Compound & Space group & Functional & Remark & Incompressibility [GPa] & lab value \\
\hline
Ni3Co10Ir & P3m1, No. 156 & DFT-PBEsol & - & 246 & - \\
VFeO4-IV & - & PET-OMat-S (machine-learned potential) & not the ground state & 189 & bulk modulus 174 GPa (high-pressure powder XRD) \\
Ta3Hf & P4/mmm, No. 123 & hybrid DFT (HSE06) & - & 173 & - \\
MgCu2In & P63/mmc & PET-OMAD-S (machine-learned potential) & - & 82 & - \\
Zn3S2Te & Imm2, No. 44 & Stillinger-Weber (force field) & - & 88 & - \\
Ba3ZrFe2O9 & P-3m1 & PET-OMat-S (machine-learned potential) & - & 122 & - \\
Pb3CdSSeTe2 & Fmmm, No. 69 & PET-OMAD-S (machine-learned potential) & - & 37 & - \\
NiPdCo2 & P-6m2, No. 187 & DFT (r2SCAN) & - & 211 & - \\